Mn3Si2O9 (space group Cm) was studied in r2SCAN+U+rVV10 (remark: the magnetic order is undecided), where its net magnetic moment μ equals 0.21 μB per atom. pyrochlore Lu2V2O7 was studied in r2SCAN, where its net magnetic moment μ equals 0.18 μB per atom. In the lab, Lu2V2O7 (Fd-3m) shows a net moment of 0.176 μB/atom (at 5 K, by magnetisation measurements, on a polycrystal). Within r2SCAN, Cs5GeO3(NH)(NH2) (space group Pc) is found to have a net magnetic moment μ of 0.00 μB per atom. Within r2SCAN, AlTi2N3 (space group P-3m1) is found to have a net magnetic moment μ of 0.05 μB per atom. Within r2SCAN, ordered TiGe0.5Si0.5 (space group Pmc2_1) is found to have a net magnetic moment μ of 0.00 μB per atom. Within r2SCAN, ThGaSi (space group I4_1md) is found to have a net magnetic moment μ of 0.00 μB per atom. Mn2Al2O7 (space group P-1) was studied in r2SCAN, where its net magnetic moment μ equals 0.00 μB per atom. Within r2SCAN+U, Co2Au2O5 (space group C2/m) is found to have a net magnetic moment μ of 0.02 μB per atom. Within r2SCAN, Zr2VSi (space group C2/m) is found to have a net magnetic moment μ of 0.00 μB per atom. Within r2SCAN, Ba3Zn3N4 (space group Pnna) is found to have a net magnetic moment μ of 0.00 μB per atom. Within r2SCAN+U+rVV10, Bi2Fe2O5 (space group Ima2) is found to have a net magnetic moment μ of 0.00 μB per atom. Within r2SCAN, Y2MnCo8Cu (space group P-6m2) is found to have a net magnetic moment μ of 1.30 μB per atom. Within r2SCAN+U, tungsten monoxide (space group P4_2/mmc) is found to have a net magnetic moment μ of 0.00 μB per atom. Cu2CSe3 (space group Cmc2_1) was studied in r2SCAN+rVV10, where its net magnetic moment μ equals 0.00 μB per atom. MoNiIrSi2 (space group P-1) was studied in r2SCAN, where its net magnetic moment μ equals 0.00 μB per atom. Within r2SCAN, MoS2-type ReN2 (space group P63/mmc) is found to have a net magnetic moment μ of 0.00 μB per atom.